At the PET-OMat-S (machine-learned potential) level, Rb3AuBr2 (space group I4/mmm) shows a V/N of 44 Å3/atom.
According to PBEsol, TaWPt6 (space group P-6m2) has a lowest optical-branch frequency at the BZ center (negative for an imaginary mode) of 80.75 cm^-1, a ρ_ph(300 K) in the ab plane of 20.19 μΩ·cm, a c-axis resistivity due to electron-phonon scattering at 300 K of 50.84 μΩ·cm, a λ_ep of 0.264 and an electronic MFP λ_e (T = 300 K) of 9.439 nm.
According to r²SCAN+rVV10+SOC, BaSrGe4As4 (space group P2/m) has an E_f of -0.5 eV per atom.
Measurements on unstrained SrS (NaCl structure, Fm-3m) find a smallest direct gap of 4.83 eV (2 K, at X). According to HSE06, rock salt SrS (under uniaxial strain of +1.6% in the [111] direction, other dimensions fixed) has a calculated smallest valence-to-conduction band gap at the same k-point of 3.989 eV.
When unstrained VSi2 (P6422) is measured, the volume is 12.82 Å³/atom (diffraction). At the OFR2 level, hexagonal VSi2 (ε_[11-20] = -2.4%, uniaxial) shows a V/N of 12 Å3/atom.
At the r²SCAN-L level, CuAuSn (space group F-43m) (on the lattice of CuInSn) shows a DOS within ~0.2 eV of E_F of 0.393 states/eV per atom and an average v_F of 10.79 10⁵ m/s.
At the LDA level, Y3PdZn2 (space group P-3m1) shows an E_f of -0.5 eV per atom.
At the PBEsol level, Ca4AsSe2Cl (space group I4/mmm) (remark: doubtful) shows a CBM effective mass of 0.39 m₀.
According to SevenNet-0 (machine-learned potential), Cu3PSe4 (space group I-42m) has an elastic stiffness coefficient c44 of 20.27 GPa, a ν (Hill average) of 0.390, a longitudinal sound velocity v_l (polycrystalline) of 3.963 km/s, a speed of sound (shear waves, polycrystal) of 1.684 km/s and a θ_D^el of 205.5 K.
At the PBEsol level, Ir3Co2 (space group I4/mmm) shows a net magnetization of 0.4 Bohr magnetons per atom.
According to PBEsol, Zr3NbAg2 (space group P4/mmm) (remark: without LO-TO splitting) has a highest optical phonon frequency at Γ of 215 cm^-1.
At the HSE06 level, La2IrAg (space group R3m) shows a calculated VBM–CBM gap of 0.0 eV.